First-principles data

- PdNiTe (Pnma, no. 62), (010) surface plane, film 5.6 angstroms in thickness: PET-OMat-S (machine-learned potential) surface energy 0.8 J m⁻²
- B4P2AsSb (Cm, no. 8), (010) surface plane, film 8.4 angstroms in thickness: PET-MAD-S 1.6 (machine-learned potential) surface energy 1.6 J m⁻²
- NiSb2 (Pa-3, no. 205), (001) surface plane, film 6.2 angstroms in thickness: r2SCAN meta-GGA mean distance to the closest neighbouring atom 2.446 angstrom, slab thickness between the outermost nuclei 4.068 angstrom, smallest interatomic separation 2.437 angstrom
- Rh3Pt5 (C2), neutral Rh-on-Pt antisite (next to 4 Pt and 8 Rh), 32-atom cell: DFT (PBEsol) density of states within about 0.4 eV of the Fermi energy 1.559 states/eV per atom
- AgPS4 (P-1, no. 2), v_S^{0} (site 2 of 4), 36-atom simulation cell: DFT-LDA (remark: doubtful) total spin magnetic moment of the cell 0.000 Bohr magnetons
- Bi2Si3O9 (P6_3/m, no. 176), Gd_Bi, sublattice concentration 1/4: SevenNet-0+D3(BJ) (machine-learned potential) energy of substitution -5.6 eV
- Sc10Ge3Te3 (P-62m, no. 189), Zr_Sc (next to 3 Ge, 10 Sc and 2 Te), sublattice concentration 1/20: DFT (PBEsol) density of states within about 0.4 eV of the Fermi energy 0.770 states/eV per atom
- YScN2 (R3m), neutral Sc vacancy (site 2 of 4), 48-atom cell, from the pure elements: DFT (PBEsol) (remark: doubtful: it relaxed to a cell whose proportions differ from the given one's by over 8%) ΔE_f 9.6 eV
- Ag3VTe4 (Pmn2_1, no. 31), Ta_V, sublattice concentration 1/4: r2SCAN meta-GGA lattice constant a 8.766 angstrom, lattice constant b 7.648 angstrom, unit-cell parameter c 7.424 angstrom, mean dopant-site bond length (CN = 4) 2.623 angstrom, relative change in volume per atom 1.153 %
- Y3ScBiTe3 (Amm2, no. 38): r2SCAN meta-GGA bulk modulus K 63 GPa
- Nb14MoRh (P4/mmm), neutral Nb vacancy (site 2 of 5), 32-atom cell, from the pure elements: DFT (PBEsol) ΔE_f 2.6 eV
- spinel ZnGa2O4, Rh_Zn, Rh doping level: 12.5%: HSE06 hybrid DFT lattice constant a 8.364 angstrom, mean dopant-site bond length (CN = 4) 2.086 angstrom, relative change in volume per atom 1.020 %
- ordered MoSe1.5Te0.5 (Pm, no. 6), In_Mo (next to 2 Mo, 5 Se and 1 Te), sublattice concentration 1/8: DFT-LDA (remark: doubtful: it includes the strain energy of another functional's geometry) energy of substitution 1.8 eV
- Mg4Pd2Sn5 (P2/m, no. 10), v_Mg^{0} (next to 4 Pd), 33-atom host supercell, chemical potentials taken from the elemental phases: HSE06 hybrid DFT (remark: doubtful: it includes the strain energy of another functional's geometry) ΔE_f 1.6 eV
- LaCoO3 (Pnma, no. 62): r²SCAN+rVV10 calculated lowest direct bandgap 0.571 eV [observed: LaCoO3 (R-3c): band gap = 0.3 eV (at an unstated temperature, by optical conductivity)]
- TaWS2Se2 (R3m, no. 160), Cl_Se (next to 3 W), sublattice concentration 1/8: r²SCAN+D3(BJ) (remark: doubtful: the average over energy may be far from the value at the Fermi level itself, and can even change the other way) density of states within about 0.4 eV of the Fermi energy 0.380 states/eV per atom
- Ca2Cu3ZnGe4 (P-4m2, no. 115), v_Cu^{0} (5-fold site), 30-atom host supercell, chemical potentials taken from the elemental phases: r2SCAN meta-GGA ΔE_f 0.8 eV
- spinel Ni2GeO4: PBEsol+DMFT max. long-lived d moment (PM state) 1.872 Bohr magnetons, instantaneous d-shell moment (maximum over sites) 1.906 Bohr magnetons
- Rb2TiCl4Br2 (I4/mmm, no. 139), (100) surface plane, film 7.1 angstroms in thickness: HSE06 hybrid DFT surface energy 0.1 J m⁻²
- MgPb3S2Se2 (R3m, no. 160), Ge_Pb (next to 6 S), sublattice concentration 1/12: PET-MAD-S 1.6 (machine-learned potential) energy of substitution 1.1 eV
- Ir3RhSi4 (Pm, no. 6), Ir_i^{0}, 32-atom simulation cell: r²SCAN+SOC (remark: doubtful: a label or description may not fit the structure that was computed) density of states within about 0.4 eV of the Fermi energy 0.324 states/eV per atom
- Y2Zr2N3 (C2/m, no. 12), (001) surface plane, film 5.5 angstroms in thickness: HSE06 hybrid DFT (remark: doubtful: it includes the strain energy of another functional's geometry) surface energy 1.9 J m⁻²
- Ti2Pt2In, (100) film, about 7 Å thick (on the ordered crystal's own axes), with Cu for the outermost Pt: HSE06 hybrid DFT density of states within about 0.2 eV of the Fermi energy 0.528 states/eV per atom, spin polarisation near the Fermi level 9.24 %, largest single-site spin moment (m_max) 0.918 Bohr magnetons
- Ir2Ni (I4/mmm, no. 139), (001) surface plane, film 16.2 angstroms in thickness: vdW-DF3-opt1 (remark: doubtful: it includes the strain energy of another functional's geometry) surface energy 3.5 J m⁻²
- Ga4SnSb2Se (I-42m, no. 121): r2SCAN meta-GGA calculated widest band gap in the vicinity of the Fermi level 0.254 eV, calculated energy of the lowest unoccupied state relative to the highest occupied state 0.254 eV
- Sc3C2 (R-3c), Hf substituting for Sc, 1 in 18: r²SCAN+SOC (remark: doubtful: it includes the strain energy of another functional's geometry) energy of substitution -0.2 eV
- Ir2AuSi2 (I4/mmm, no. 139): optB88-vdW density of states within about 0.2 eV of the Fermi energy 0.183 states/eV per atom
- Y2Pd6B (R-3m), (0001) surface, 9.3 Å film: DFT (PBEsol) density of states within about 0.2 eV of the Fermi energy 0.395 states/eV per atom
- La2PTe (R3m), neutral Te-on-P antisite, 28-atom cell: DFT-LDA density of states within about 0.4 eV of the Fermi energy 0.513 states/eV per atom
- SrV2O6 (C2/m): G0W0+BSE binding energy E_b of the lowest-energy direct exciton 1.256 eV, optical gap (lowest bright exciton) 3.954 eV, n_BSE(589 nm) 2.217
- SrLaPt2As2 (P-3m1, no. 164), (11-20) surface plane, film 8.6 angstroms in thickness: AM05 density of states within about 0.2 eV of the Fermi energy 0.797 states/eV per atom
- SrPb2O2Cl2 (C2/m, no. 12), two-dimensional structure, 1L: r2SCAN meta-GGA (remark: doubtful: it includes the strain energy of another functional's geometry) formation energy from the elements -1.9 eV/atom